Ba2LaTaO6 (space group R-3) by HSE06 => computed widest gap near the Fermi level 5.164 eV, computed gap between filled and empty levels 5.164 eV
M'-YTaO₄ (space group P2/c, #13), O-site N (N_O) (3-fold site), 12.5% N by HSE06@PBE => computed widest gap near the Fermi level 2.544 eV, computed gap between filled and empty levels 1.988 eV, net spin moment of the cell 1 μB, largest spin moment on one atom 0.261 μB [measured: YTaO4 (P2/c): optical gap 5.1 eV (at an unstated temperature, from absorption and luminescence, on a powder)]
anatase TiO2 (space group I41/amd), Y substituting for Ti, 1 in 18 by r2SCAN+D3(BJ)-ATM => computed widest gap near the Fermi level 2.343 eV, computed gap between filled and empty levels 0.134 eV [measured: undoped TiO2 (anatase, I41/amd): band gap 3.3 eV (approximate value)]
NaTlO₂ (space group P6₃/mmc, #194), neutral missing Na atom (v_Na), 32-atom cell by PBEsol => computed widest gap near the Fermi level 0.554 eV, computed gap between filled and empty levels 0.000 eV